DFT results

Crystal; Symmetry; System; Functional; Atomic volume [A^3/atom]; experimental value
SrNi7Al6O18; P-1, #2; -; r²SCAN+U; 9.5; -
Tl4WO5; P1, #1; no spin; r²SCAN+rVV10; 22.0; -
Ba5Pd4S; P-4m2, #115; -; r2SCAN; 31.6; -
ScHfB4; P6/mmm; -; r2SCAN; 10.0; -
T′-La2CuO4; I4/mmm; -; r²SCAN+U; 14.4; La2CuO4 (Cmce): volume 13.58 Å³/atom (diffraction)
Ba3Pd2S; Cmmm, #65; -; PBEsol; 30.7; -
CsRbHfO3; C2/c, #15; -; r2SCAN; 21.2; -
Na4Zn3V3O12Cl; P63, #173; -; r2SCAN; 19.2; -